{"compound": "antimony selenide (Sb₂Se₃)", "space_group": "P3̄m1, no. 164", "method": "vdW-DF3-opt1", "V/N [Å³ per atom]": 27.3, "expt.": "Sb2Se3 (Pnma): volume = 27.09 Å³/atom (diffraction)"}
{"compound": "CaPdF6", "space_group": "Fm-3m", "method": "HSE12s", "minimum optical phonon frequency ω_min at the Γ point (imaginary modes negative) [cm^-1]": -38.15}
{"compound": "Mg₄BiSbN₆", "space_group": "Cm, no. 8", "method": "LAK", "calculated direct gap Eg,dir [eV]": 1.547}
{"compound": "GaHCl", "space_group": "I4/mmm, no. 139", "method": "WC", "enthalpy of formation [eV per atom]": -0.44}
{"compound": "calcium silicon nitride (CaSiN₂)", "space_group": "I4̄2d, no. 122", "method": "r2SCAN", "CBM effective mass [mₑ]": 1.34}
{"compound": "cubic perovskite MgTlF₃", "system": "at 8 GPa", "method": "r2SCAN", "a-axis length [angstrom]": 3.970, "crystallographic density Dx [g cm⁻³]": 7.583, "mean nearest-neighbor separation [angstrom]": 2.149, "min. F–1NN distance [angstrom]": 1.985, "distance from fluorine to the furthest atom in its first coordination sphere [angstrom]": 1.985, "volume strain εV [%]": -7.907}
{"compound": "BeAg2GeTe3Se", "space_group": "P1", "system": "-1.5% biaxial strain in the (001) plane", "method": "PBEsol", "V/N [Å³ per atom]": 26.1}
{"compound": "GaAlNP", "space_group": "P3m1", "system": "+3% uniaxial strain along [0001]", "method": "PBEsol", "remark": "without LO-TO splitting", "highest Γ-point phonon frequency [cm^-1]": 620}